Simulation summary

β-Si3N4
functional: non-SCC DFTB (tight binding)
volume: 10.5 Å³ per atom
experimental value: volume 10.39 Å³/atom (200 K, diffraction)

tetragonal F2 Ge1 (P41212, #92)
functional: PBEsol
volume: 15.9 Å³ per atom
experimental value: F2 Ge1 (P212121): volume 16.73 Å³/atom (diffraction)

rhombohedral Be2 Co4 Ga1 Ge1 (R-3m, #166)
functional: PET-OMat-S (machine-learned potential)
volume: 10.4 Å³ per atom

orthorhombic Ge2 Pd3 Pt1 Si2 (Cmc21, #36)
functional: r²SCAN
volume: 15.5 Å³ per atom

orthorhombic Al5 Cu1 O8 (Pmna, #53)
functional: rigid-ion Morse (force field)
volume: 8.4 Å³ per atom

hexagonal P1 W1 (P-6m2, #187)
functional: MACE-MPA-0 (machine-learned potential)
volume: 14.4 Å³ per atom
experimental value: P1 W1 (Pnma): volume 14.39 Å³/atom (diffraction)

cubic Al1 Co4 Fe3 (Im-3m, #229)
functional: PET-OMat-S (machine-learned potential)
volume: 11.6 Å³ per atom

trigonal Ag3 Ca1 Li2 (P-3m1, #164)
functional: r²SCAN
volume: 19.6 Å³ per atom